Simulation summary

Calculations on Sn2Se3 (space group R-3m) with SCAN+rVV10 yield a V/N of 26.2 A^3/atom.

With DFT (PBEsol), we obtain for wulfenite (PbMoO4) (space group I41/a) (at 6 GPa) a V/N of 13.7 A^3/atom. Measurements on PbMoO4 (I41/a) at ambient pressure find a volume of 14.90 Å³/atom (diffraction).

With AM05, we obtain for CdAs2 (space group I4_122) (at 3 GPa) a V/N of 23.3 A^3/atom.

With PET-MAD-S 1.6 (machine-learned potential), we obtain for Cs2SeI4 (space group I4/mmm) a V/N of 51.8 A^3/atom.